Simulation summary

When Ag1 Al3 As2 Se2 (P4̄m2) is calculated with an optimally tuned hybrid with spin-orbit coupling, the theoretical band gap is 2.53 eV.

We ran r2SCAN meta-GGA on the lanthanum copper oxide LaCuO₂ (P3m1) and found that its theoretical band gap is 1.37 eV.

We ran DD-r²SCANH with spin-orbit coupling on silver tetrathiophosphate (Pmn2₁) and found that its theoretical band gap is 2.55 eV. Measurements on it find a band gap of 2.43 eV (powder, diffuse reflectance).

We ran HSE06 hybrid DFT on the titanium vanadium oxide Ti₂VO₅ (Cmcm) and found that its theoretical band gap is 0.00 eV.

We ran r2SCAN meta-GGA on the scandium bismuth sulfide Sc₄BiS₂ (R3̄m) and found that its theoretical band gap is 0.00 eV.

When intermetallic Sc₁₂Co₆Sn (Im3̄) is calculated with r2SCAN meta-GGA, the theoretical band gap is 0.00 eV.

When the strontium gallium oxide Sr₂Ga₆O₁₁ (Pnnm) is calculated with PBE0, the theoretical band gap is 5.24 eV.

When the cobalt beryllium boride Co₄Be₃B (P4/mmm) is calculated with r2SCAN meta-GGA, the theoretical band gap is 0.00 eV.

When intermetallic Sr₃In (P6₃/m) is calculated with r2SCAN meta-GGA, the theoretical band gap is 0.00 eV.

We ran HSE06 hybrid DFT on ordered ZnSe₀.₇₅S₀.₂₅ (R3m) and found that its theoretical band gap is 2.48 eV.

When As2 Ba1 P1 (C2/m) is calculated with G0W0 with spin-orbit coupling, the theoretical band gap is 1.10 eV.

When ordered Cs₀.₅Li₁.₅Te (C2/m) is calculated with TASK, the theoretical band gap is 4.24 eV.

We ran r²SCAN0 on zircon-type hafnium orthosilicate and found that its theoretical band gap is 8.48 eV. Experiment gives HfSiO4 (amorphous) a band gap of 6.0 eV.

We ran HSE06 hybrid DFT on La2NBr2F (Ibam) and found that its theoretical band gap is 3.64 eV.

We ran HSE06 hybrid DFT on 2H-tungsten(IV) selenide and found that its theoretical band gap is 1.50 eV. Experiment gives it a band gap of 1.2 eV (2H).

When the strontium zinc sulfide Sr₂ZnS₃ (Pnma) is calculated with HSE06 hybrid DFT, the theoretical band gap is 3.34 eV.